* HCrO2 (I4/m, no. 87): MACE-MPA-0 (machine-learned potential) average volume per atom 10.4 Å^3/atom [measured: HCrO2 (Pmn21): volume 7.82 Å³/atom (diffraction)]
* ordered W0.4Mo0.6 (C2/m, no. 12): EAM (force field) average volume per atom 15.8 Å^3/atom
* Sr2ZrTiO6 (I4/m), at 6 GPa: PBEsol average volume per atom 12.3 Å^3/atom
* Hg5Sn (R32): r2SCAN (remark: doubtful: it relaxed to a cell whose proportions differ from the given one's by over 8%) average volume per atom 26.0 Å^3/atom